DFT results

r2SCAN+rVV10 predicts that Ca3S5Sc2 in R-3m has a resistivity–MFP product of 22.5 10⁻¹⁶ Ω m², a resistivity–mean free path product along the most favorable axis of 16.1 10⁻¹⁶ Ω m², a ρ_0λ along the worst transport axis of 109.8 10⁻¹⁶ Ω m² and a current spin polarization P (majority minus minority) of 0.00 %.
r2SCAN meta-GGA predicts that IPb5Te4 in I4/m has a volume of 36.0 Å³ per atom.
r2SCAN meta-GGA predicts that the (02-21) surface of K2PbF6 in P-3m1 (remark: perhaps lowered by a distortion) has a surface energy of 0.21 J m-2.
Boltzmann equation in the hybrid HSE06 gives CaO4Sc2 in Pnma a relative weight of the Wigner coherence term in κ_lat at 300 K (BTE with the HSE06 hybrid functional) of 10.29 %, a κ_L,max/κ_L,min at 300 K (HSE06, BTE) of 2.37, a phonon thermal conductivity κ_ph in the direction where it is lowest, from the Boltzmann equation with HSE06 at 300 K of 4.64 W/(m·K), an average phonon broadening relative to mode frequency at 300 K from the BTE with the HSE06 hybrid functional of 1.92 %, a direction-averaged lattice thermal conductivity κ_lat at 300 K from the HSE06 phonon BTE of 6.78 W/(m·K) and a directionally averaged HSE06 κ_L at 300 K with 20 nm grains of 3.8 W/(m·K).
r2SCAN meta-GGA gives O6ScTa3 in P6_322 a bulk modulus K of 182 GPa.
r2SCAN+rVV10 gives MgTe9 in C2 a volume of 33.2 Å³ per atom.
r2SCAN+rVV10 predicts that HfIrLuPtSb2 in R3m has a bulk modulus K of 144 GPa.
HSE06 hybrid DFT gives Bi3Nb3TeO14 in R3 a calculated E_g^dir of 2.85 eV.
r2SCAN meta-GGA gives BaLa4O13Si3 in P-3 a crystal density of 5.38 g/cm3, an energy above the lowest-energy combination of other phases of -25 meV atom⁻¹ and an E_coh of 6.82 eV per atom.
r2SCAN meta-GGA gives anatase-type O2Zr a frequency of the highest optical mode at q = 0 neglecting LO–TO splitting of 618 cm^-1, a frequency of the most intense Raman mode in the 120–400 cm⁻¹ range of 168 cm^-1, a Raman scattering efficiency of the strongest peak in the 120–400 cm⁻¹ range of 258.7 10⁻⁹ per cm and steradian, an integrated intensity of the strongest Raman peak between 120 and 400 cm⁻¹ relative to the whole spectrum of 28 % and a total Raman dS/dΩ (non-LO modes, 120–400 cm⁻¹) of 437.6 10⁻⁹ per cm and steradian. In experiments on O2Zr (monoclinic, P21/c), the highest zone-centre phonon is 753 cm⁻¹ (powder, Raman spectroscopy).
Boltzmann equation in r2SCAN+U, with Sc's mass set to 27 gives 3R-CuO2Sc (temperature: 300, grain: 20, mass of: Sc, mass: 27.0) a Tr(κ_ph)/3 at T = 300 K from the phonon Boltzmann equation at the r2SCAN+U level, with one atomic species assigned a different mass of 29.72 W/(m·K), a largest principal value of the r2SCAN+U BTE lattice thermal conductivity tensor at 300 K after mass substitution on one element of 36.53 W/(m·K), a smallest principal value of the lattice thermal conductivity tensor at 300 K from the Boltzmann transport equation with r²SCAN+U and a modified mass for one element of 26.31 W/(m·K), a ratio of κ_ph in the most conductive direction to that in the least conductive at 300 K with one element assigned a different mass (BTE, r2SCAN with Hubbard U) of 1.39, a r2SCAN+U BTE mean phonon thermal conductivity κ_ph at 300 K with no isotope disorder and the mass of one element substituted of 30.43 W/(m·K) and a mean relative phonon linewidth at 300 K (BTE, r2SCAN+U, one element's mass changed) of 1.52 %.
r2SCAN meta-GGA gives Cd2ZnI6 in P-31m a crystal density of 5.26 g/cm3, an energy above the lowest-energy combination of other phases of 48 meV atom⁻¹ and an E_coh of 1.91 eV per atom.
strained cells' stresses (r2SCAN) predicts that InGa3N4 in Cm has a longitudinal modulus C_L as entered in AMSET of 300 GPa.
DD-r2SCANH with spin-orbit coupling predicts that GaMg2NbO6 in R3 has a calculated band gap of 6.29 eV.
HSE06 hybrid DFT predicts that Cd2MgO8V2 in P2_1/c has a calculated E_g^dir of 4.41 eV.
r2SCAN+U gives Cu3GeNa6O12Ti2 in Pc a bulk modulus K of 75 GPa.